First-principles data

Formula & Symmetry & System & Method & Remark & Result & observed \\
\hline
WPt4Al3 & P4/mmm & - & PET-OMat-S (machine-learned potential) & - & volume 14.9 Å³ per atom & - \\
Rb2YScSe4 & P2/m & - & AM05 & - & formation energy -1.77 eV per atom & - \\
rhombohedral PbSnO₃ & R3̄, #148 & at 9 GPa & DFT-LDA & - & calculated band gap 2.30 eV & PbSnO3 (Fd-3m) at ambient pressure: band gap = 2.8 eV (powder, UV-vis diffuse reflectance) \\
tetragonal Au₂Nb₃ & I4/mmm, #139 & at 3 GPa & GGA-PBEsol & without LO-TO splitting & highest zone-center phonon frequency 195 cm⁻¹ & - \\
Y2ScRh3Ni3In3 & Imm2 & -0.5% biaxial strain in the (010) plane & PET-OMAD-S (machine-learned potential) & - & energy relative to the unstrained cell 0.492 meV/atom; mean in-plane stress, positive in tension -0.968 GPa & - \\
orthorhombic Pd₄Ga & Cmmm, #65 & - & HSE & - & bulk modulus 146 GPa & - \\
YMnIr2Al & I-4m2 & - & MACE-MPA-0 (machine-learned potential) & not the ground state; without LO-TO splitting & highest zone-center phonon frequency 294 cm⁻¹ & - \\
trigonal Hf₃Pt₂ & P3̄m1, #164 & - & GGA-PBEsol & without LO-TO splitting & highest zone-center phonon frequency 142 cm⁻¹ & - \\
tetragonal Pd₂Ni₄ZnCd₅ & I4/mmm, #139 & at 4.5 GPa & r²SCAN & - & density of states within about 0.4 eV of the Fermi level 0.380 states/eV per atom & - \\
VWSe2Te2 & P-6m2 & - & HSE & doubtful: it includes the strain energy of another functional's geometry & formation energy -0.47 eV per atom & - \\
orthorhombic In₄BSb₅ & Imm2, #44 & - & GGA-PBEsol & - & transverse speed of sound in a polycrystal 2.030 km/s; elastic Debye temperature 215.5 K & - \\
hexagonal Al₃BP₄ & P6₃mc, #186 & - & r²SCAN & - & mean lattice thermal conductivity at 300 K 71.01 W/(m K); lattice thermal conductivity across the c axis at 300 K 70.05 W/(m K); lattice thermal conductivity along the c axis at 300 K 72.93 W/(m K); mean lattice thermal conductivity at 300 K with a single isotope of each element 71.20 W/(m K) & - \\
cubic TiRuAl₂ & F4̄3m, #216 & - & MS2 & - & volume 14.3 Å³ per atom & - \\
bcc SF₆ & - & - & MACE-MPA-0+D3(BJ) (machine-learned potential) & without LO-TO splitting & highest zone-center phonon frequency 805 cm⁻¹ & - \\
half-Heusler TiIrAs & - & - & r²SCAN & - & formation energy -0.99 eV per atom & - \\
tetragonal Ta₄CoSi & I422, #97 & - & GGA-PBEsol & - & resistivity at 300 K 70.8 μΩ cm & - \\
tetragonal Zr₃Pt₄P₄ & I4̄2m, #121 & - & GGA-PBEsol & - & volume 19.0 Å³ per atom & - \\
ZrTa3Ge4Te4 & I4mm & - & r²SCAN & - & density of states within about 0.4 eV of the Fermi level 0.389 states/eV per atom & - \\
Cu2HgBrCl2I & P1 & - & HSE & - & calculated band gap 1.78 eV & - \\
monoclinic NiAl₅ & C2/m, #12 & - & GGA-PBEsol & - & resistivity at 300 K 8.2 μΩ cm & - \\
wurtzite-kesterite Ag₂ZnSnS₄ & - & - & PET-OMAD-S+D3(BJ) (machine-learned potential) & without LO-TO splitting & highest zone-center phonon frequency 357 cm⁻¹ & - \\
Cs2TeI6 & Fm-3m & - & DFT-LDA & - & volume 40.6 Å³ per atom & - \\
rhombohedral SrLaPSe & R3m, #160 & +1.6% biaxial strain in the (0001) plane & GGA-PBEsol & without LO-TO splitting & highest zone-center phonon frequency 232 cm⁻¹ & - \\
trigonal MgZr & P3̄m1, #164 & - & LAK & doubtful & mean Fermi velocity 3.468 10⁵ m/s & - \\